1. spinel manganese ferrite (Fd-3m): r2SCAN+U+rVV10 average volume per atom 11 Å^3/atom [experimental value: volume = 10.96 Å³/atom (diffraction)]
2. Li2O2 (P-6m2): PBE0 average volume per atom 8 Å^3/atom [experimental value: Li2O2 (P63/mmc): volume = 8.37 Å³/atom (diffraction)]
3. trigonal KNa5O3 (P3m1): r2SCAN+rVV10 average volume per atom 15 Å^3/atom
4. monoclinic BeF6KSb (P21): DFT (r2SCAN) average volume per atom 16 Å^3/atom
5. Na2TiN2 (Ibam): HSEsol average volume per atom 14 Å^3/atom
6. SrIBr (P3m1): r2SCAN+rVV10 average volume per atom 41 Å^3/atom
7. trigonal LuO8RbW2 (P-3m1): hybrid DFT (HSE06) average volume per atom 20 Å^3/atom
8. cubic SrZn2 (P4332): DFT (r2SCAN) average volume per atom 25 Å^3/atom [experimental value: SrZn2 (Imma): volume = 24.28 Å³/atom (diffraction)]
9. ScAl4CON3 (R3m): DFT (r2SCAN) average volume per atom 11 Å^3/atom
10. tetragonal CuGe2Ti (P4/nmm): r2SCAN+rVV10 average volume per atom 15 Å^3/atom
11. hexagonal CsI3Ni (P63/mmc): DFT (r2SCAN) average volume per atom 39 Å^3/atom [experimental value: volume = 36.41 Å³/atom (100 K, diffraction)]
12. hexagonal AgBaSn (P63/mmc): DFT (r2SCAN) average volume per atom 33 Å^3/atom